Simulation summary

Sb2O2BrI in P4mm by PBE+D3(BJ) (remark: without LO-TO splitting) => maximum zone-center phonon frequency (no LO-TO splitting) 450 1/cm
La2GeMoN4 in P-6m2 by PET-MAD-S 1.6 (machine-learned potential) => enthalpy of formation -0.5 eV per atom
ZrOs2 in P63/mmc, -2.4% biaxial strain in the (0001) plane by LAK => electronic DOS in a window of about ±0.4 eV centered on the Fermi energy 0.754 states/eV per atom
W3MoS8 in Imm2, ε_biax = +2% in the (010) plane, all other strains zero by PBE+D3(BJ) => CBM effective mass 0.54 m₀
K2MgSnF6 in C2/m by r2SCAN+rVV10 => volume per atom 15 Å³ per atom
berndtite (tin disulfide) in P-3m1, ε_biax = -3.6% in the (0001) plane, all other strains zero by GW (G0W0 from PBE) => theoretical direct band gap 2.746 eV [lab value: unstrained SnS2 (P-3m1): smallest direct gap = 2.88 eV (optical measurement)]
CdPbSSe in R3m by DFT-PBEsol => directionally averaged hole effective mass (harmonic mean) 0.460 m₀
Hf2S (dihafnium sulfide) in P63/mmc by AM05 => electronic DOS in a window of about ±0.2 eV centered on the Fermi energy 0.413 states/eV per atom
TlCuTiN2 in P-4m2 by PET-MAD-S 1.6 (machine-learned potential) => lowest optical phonon frequency at Γ (imaginary shown as negative) 66.17 1/cm
GaIn2BN4 in Pm by PET-MAD-S 1.6 (machine-learned potential) => volume per atom 12 Å³ per atom
Na6ZnSb2 in C2/m by DFT-PBEsol => crystallographic density D_x 2.995 g/cm³, mean nearest-neighbour distance 2.996 Å, a 9.171 Å, b-axis length 5.309 Å, length of lattice vector c 10.62 Å, conventional unit cell angle β 106.7 °
Ag2CuIn in P3m1, under 2.5 GPa by DFT (r2SCAN) => volume per atom 17 Å³ per atom
2H-silver, +2.4% (10-10) biaxial strain by DFT (r2SCAN) => lowest optical phonon frequency at Γ (imaginary shown as negative) 56.55 1/cm
GdY3Ni4Sb4 in P-43m by SCAN => largest on-site spin moment 6.934 μ_B
InGa2Sb3 in P3m1 by PET-OMAD-S (machine-learned potential) => volume per atom 31 Å³ per atom
In3GaAs4 in P-43m by DFT-PBE => B_0 51 GPa
Ta2NbCo9 in P-3m1, under 5 GPa by DFT (r2SCAN) => volume per atom 11 Å³ per atom
KAs4O6I in P6/mmm by HSE06@PBE => theoretical direct band gap 3.872 eV
Bi2Te3 (bismuth telluride) in R-3m, +1.6% (0001) biaxial strain by PBE+D3(BJ) => volume per atom 34 Å³ per atom [lab value: unstrained Bi2Te3 (R-3m): volume = 33.87 Å³/atom (diffraction)]
MgZn2O3 in Cm, +2.4% (100) biaxial strain by DFT (r2SCAN) => longest Zn bond length in the first coordination shell 2.009 Å, strain perpendicular to the (100) plane -2.647 %
ScAl3O6 in R3 by DFT (r2SCAN) => theoretical band gap 5.8 eV
ZrSiO4 (zirconium silicate) in I41/amd, ε_biax = +1.5% in the (100) plane, all other strains zero by DFT-PBEsol => theoretical band gap 4.5 eV [lab value: unstrained ZrSiO4 (body-centred tetragonal, I41/amd): band gap = 6.5 eV (approximate)]
orthorhombic perovskite potassium niobate, +4.5% [001]/[010] shear strain by revPBE => strain energy per atom 0.492 meV per atom, shearing stress 0.202 GPa
Mg4SiGe in R-3m, +1.6% biaxial strain in the (0001) plane, other dimensions held by DFT-PBE => mean nearest-neighbour distance 2.767 Å, minimum first-shell coordination distance d_min of Ge 2.778 Å, longest Ge bond length in the first coordination shell 2.807 Å